How well do first-principles methods describe filled beta-manganese Mo3Co2N?

Lattice constant a. Calculations give 6.637 Å with r2SCAN. In the lab it is 6.665 Å (diffraction).

Volume. Calculations give 12.18 Å³/atom with r2SCAN. In the lab it is 12.34 Å³/atom (diffraction).